When ordered ZnSn0.75Si0.25As2 [C2] is calculated with GGA-PBEsol, the enthalpy of formation is -0.12 eV/atom.

When FeGe2 [P4/mmm] (spins ferromagnetic) is calculated with AM05, the DOS within ~0.4 eV of E_F is 0.578 states/eV per atom, the spin polarisation of the electronic states near the Fermi level is 12.09 % and the maximum local spin moment is 0.153 μB. In experiments on FeGe2 (I4/mcm), the ordered moment is 1 μB (for Fe, 4.2 K, approximate).

We ran LDA on InCu2Sb [P4/mmm] (remark: without LO-TO splitting) and found that its highest Γ-point phonon frequency is 193 cm⁻¹.

We ran PET-OMAD-S (machine-learned potential) on In2Ga5PAs6 [R3m] (remark: without LO-TO splitting) and found that its highest Γ-point phonon frequency is 346 cm⁻¹.

When ordered Sn0.4Ge0.6S0.2Se0.8 [R3m] (ε_biax = -1.2% in the (10-10) plane) is calculated with GGA-PBEsol, the V/N is 22.9 A^3/atom.

When Ti5MoCo4 [P4/mmm] (ε_biax = +1.5% in the (001) plane) is calculated with r²SCAN, the lattice constant a is 3.077 Å, the cell parameter along the c axis is 14.52 Å, the crystal density is 6.899 g/cm³, the mean nearest-neighbor separation is 2.595 Å, the minimum distance from Ti to its nearest neighbors is 2.551 Å and the first-shell Ti bond distance (max.) is 3.086 Å.

When Hf2SnGeO8 [Cmmm] (on the lattice of Hf2TiGeO8) is calculated with GGA-PBEsol, the harmonic average of the effective mass of holes over crystal directions is 1.667 m_0, the VRH shear modulus G is 102.5 GPa, the Hill-averaged Young's modulus is 272.1 GPa, the ν_H is 0.327 and the longitudinal wave velocity of the polycrystalline aggregate is 6.890 km/s.

When K2SrCd2Te4 [C2/m] (ε_biax = -2.4% in the (010) plane) is calculated with r²SCAN (remark: doubtful), the electron effective mass is 0.26 m_0.

We ran GGA-PBEsol on ordered Hf0.5Ti0.5F3 [Fm-3m] (remark: doubtful: the cell is unstable against strain in DFT) and found that its bulk modulus K is 87 GPa.

We ran LDA on SrCl2 [P63/mmc] and found that its V/N is 22.7 A^3/atom. Experimentally, SrCl2 (Fm-3m) has a volume of 28.30 Å³/atom (diffraction).

When PtPd4Ag3Au [Imm2] is calculated with GGA-PBEsol, the DOS within ~0.2 eV of E_F is 0.563 states/eV per atom.

When Sr2Bi2S7 [Imma] is calculated with PET-OMat-S (machine-learned potential), the V/N is 26.9 A^3/atom.

When MoRhNi2 [P4/mmm] is calculated with LDA, the DOS within ~0.2 eV of E_F is 1.392 states/eV per atom, the Fermi velocity averaged over the Fermi surface is 2.238 10⁵ m/s and the maximum local spin moment is 0.000 μB.

We ran GGA-PBEsol on MnFe14Co [Cmmm] (+1% uniaxial strain along [100], other dimensions held) and found that its DOS within ~0.4 eV of E_F is 0.985 states/eV per atom, its spin polarisation of the electronic states near the Fermi level is 31.34 %, its maximum local spin moment is 2.312 μB, its elastic strain energy is 1.048 meV atom⁻¹ and its uniaxial tensile stress (negative in compression) is 3.125 GPa.

When MgMnRhPt [F-43m] is calculated with r²SCAN, the Debye temperature from elastic constants is 359.5 K.

We ran M06-SX on WO3 [P-421m] (-2.4% uniaxial strain along [001], other dimensions held) and found that its theoretical E_g^dir is 3.176 eV. Experiment gives unstrained WO3 (P21/c) a smallest direct gap of 3.5 eV (direct optical gap, photoelectrochemical).

We ran B3PW91 on BaAl2O4 [P6322] (uniaxial strain ε = +2.4% along [0001]) and found that its theoretical band gap is 5.99 eV. In the lab, unstrained BaAl2O4 (P63) shows a band gap of 5.8 eV (approximate).

We ran r²SCAN+D3(BJ) on HfS2 [P-6m2] and found that its absorption edge at α = 10 μm⁻¹ is 1.919 eV, its reflectance R at λ = 589 nm is 30.93 %, its refractive index at 193 nm is 2.441 and its optical constant k at λ = 193 nm is 1.655. In the lab, HfS2 (P-3m1) shows a refractive index of 2.49.

When BaSrMgGa2As4 [Cm] is calculated with HSE, the theoretical band gap is 0.35 eV.

We ran r²SCANh on MgPbP2 [I-42d] (+2.4% uniaxial strain along [001], other dimensions held) and found that its theoretical E_g^dir is 1.112 eV and its optical transition energy (median) is 3.644 eV.

When LiGe2 [R-3m] is calculated with GGA-PBEsol, the DOS within ~0.2 eV of E_F is 0.340 states/eV per atom and the Fermi velocity averaged over the Fermi surface is 7.532 10⁵ m/s.

When Pd3Pt3Al8 [P2/m] is calculated with r²SCAN, the DOS within ~0.4 eV of E_F is 0.255 states/eV per atom.

When B2 RuAl [Pm-3m] is calculated with LDA, the V/N is 12.9 A^3/atom. Measurements on it find a volume of 13.39 Å³/atom (diffraction).

When Ga3AlAs3Sb [R3m] is calculated with PET-OMat-S+D3(BJ) (machine-learned potential) (remark: without LO-TO splitting), the highest Γ-point phonon frequency is 342 cm⁻¹.